ZnHgMg₂Te₂Se₂ in Pmm2 was studied in PET-OMat-S (machine-learned potential), where its volume equals 30 Å³ per atom.

Within PBEsol+D3, SnBaF₄ in Amm2 is found to have a volume of 18 Å³ per atom.

Within rev-vdW-DF2, HgAg₂SiS₃Te in Cm is found to have a volume of 25 Å³ per atom.

AlGaMgSeSTe₂ in P1 was studied in DFT (PBEsol), where its volume equals 27 Å³ per atom.

AgPtW in P4/nmm (-2.4% biaxial strain in the (001) plane) was studied in DFT (PBEsol), where its volume equals 15 Å³ per atom.

Pt₂RhSc in P4/mmm (+2% uniaxial strain along [100]) was studied in OFR2, where its volume equals 15 Å³ per atom.

Bi₃GaHf₂ in P4̄m2 was studied in r2SCAN meta-GGA, where its volume equals 24 Å³ per atom.

OsLuSi₃ in I4mm was studied in revTPSS (remark: doubtful: the pseudopotential, basis or grid may have caused an error), where its volume equals 16 Å³ per atom.

cubic antiperovskite SnCa₃O (-3% uniaxial strain along [111]) was studied in rev-vdW-DF2, where its volume equals 22 Å³ per atom. In experiments on unstrained SnCa3O (Pm-3m), the volume is 22.59 Å³/atom (diffraction).

Within HSE06 hybrid DFT, Ti₃C₂V in P6₃/mmc is found to have a volume of 12 Å³ per atom.

BaSe in R3m was studied in AM05, where its volume equals 36 Å³ per atom. As measured, BaSe (Fm-3m) has a volume of 35.94 Å³/atom (diffraction).

ZrSn₂Se₆ in R3̄ was studied in r2SCAN+D3(BJ), where its volume equals 26 Å³ per atom.